Computed values

| Crystal | Space group | Case | expt. | Theory | Result |
|---|---|---|---|---|---|
| Pt2Pd3 | Immm | (010) surface plane, slab thickness = 7.9 Å | - | PBE | mean nearest-neighbor separation 2.736 angstrom; slab thickness between the outermost nuclei 5.989 angstrom; min. internuclear distance 2.666 angstrom |
| inverse perovskite Sr3PbO | - | - | a = 5.151 Å (cubic antiperovskite) | PBE | mean nearest-neighbor separation 2.814 angstrom; lattice constant a 5.198 angstrom; average distance d_avg from Sr to the 2 nearest atoms 2.599 angstrom |